First-principles data

compound & symmetry & case & theory & volume [Å³/atom] & lab value \\
\hline
BaCdCl$_4$ & I4$_1$/a & - & r2SCAN+D3 & 29.4 & - \\
Mg4As2Se & Fd-3m & - & r2SCAN+rVV10 & 24.3 & - \\
4Hb-TaS$_2$ & P6$_3$/mmc & - & vdW-DF3-opt2 & 18.8 & TaS2 (Fmm2): volume = 35.06 Å³/atom (diffraction) \\
GdFe$_2$H$_6$ & F$\bar{4}$3m & - & r2SCAN meta-GGA & 8.0 & - \\
NbI$_2$Cl$_3$ & Pmn2$_1$ & - & r2SCAN+rVV10 & 35.0 & - \\
PSI & Ama2 & - & HSE06+D3 & 29.6 & - \\
YPd$_2$Be$_2$ & I4/mmm & - & r2SCAN meta-GGA & 15.2 & - \\
LuTeI & P3m1 & - & r2SCAN+rVV10 & 35.9 & - \\
PdGaGe & F$\bar{4}$3m & - & r2SCAN+rVV10 & 17.4 & - \\
Tl$_2$NiSiSe$_4$ & I4/mcm & - & r2SCAN+rVV10 & 25.0 & - \\
Tc$_3$Al & P6$_3$/mmc & - & r2SCAN meta-GGA & 14.3 & - \\
CsNa2P & Fm-3m & - & r2SCAN+rVV10 & 26.5 & - \\
BePdS2 & P-4m2 & - & r2SCAN meta-GGA & 16.6 & - \\
BaTi(BO$_3$)$_2$ & R$\bar{3}$m & - & r2SCAN meta-GGA & 11.9 & BaTi(BO3)2 (R-3): volume = 11.92 Å³/atom (diffraction) \\
Ca(HSeO$_3$)$_2$·H$_2$O & P$\bar{1}$ & - & r2SCAN+rVV10 & 11.4 & - \\
ZnMoO$_4$ & I$\bar{4}$ & spin-unpolarized & r2SCAN meta-GGA & 24.9 & ZnMoO4 (P-1): volume = 14.27 Å³/atom (diffraction) \\
Li$_2$MnBr$_4$ & I$\bar{4}$ & - & r2SCAN+U & 28.5 & - \\
Ti$_2$SnSb$_3$ & Fmm2 & - & r2SCAN meta-GGA & 21.7 & - \\
RhAu$_3$Sn$_4$ & P$\bar{3}$m1 & - & r2SCAN+rVV10 & 21.4 & - \\
Th$_2$SbTe$_5$ & Amm2 & - & DFT (PBEsol) & 30.4 & - \\
KYTe$_2$ & R$\bar{3}$m & - & r2SCAN+rVV10 & 35.0 & - \\
ThNiIn & P$\bar{6}$2m & - & r2SCAN meta-GGA & 21.4 & - \\
NaCa$_3$Ag$_2$Sb$_3$ & Amm2 & - & HSE06 hybrid DFT & 26.1 & - \\
WO$_2$Cl$_2$ & Fmm2 & - & r2SCAN+D4 & 20.9 & - \\
CsLaO$_2$ & P6$_3$/mmc & - & r2SCAN meta-GGA & 21.1 & - \\
CaLu$_2$Co$_2$ & R$\bar{3}$m & - & r2SCAN meta-GGA & 25.5 & - \\
rock-salt SnP & Fm$\bar{3}$m & - & r2SCAN+rVV10 & 21.2 & - \\
CaBeAs$_2$ & I4/mmm & - & r2SCAN meta-GGA & 19.1 & - \\
IrY$_4$I$_5$ & C2/m & - & DFT (PBEsol) & 32.8 & - \\
BaMgTi$_2$O$_6$ & R3 & - & r2SCAN meta-GGA & 12.0 & - \\
BaTaO3Br & Cmc21 & - & r2SCAN meta-GGA & 19.3 & - \\
CsNaH2 & P4/mmm & - & r2SCAN meta-GGA & 24.0 & - \\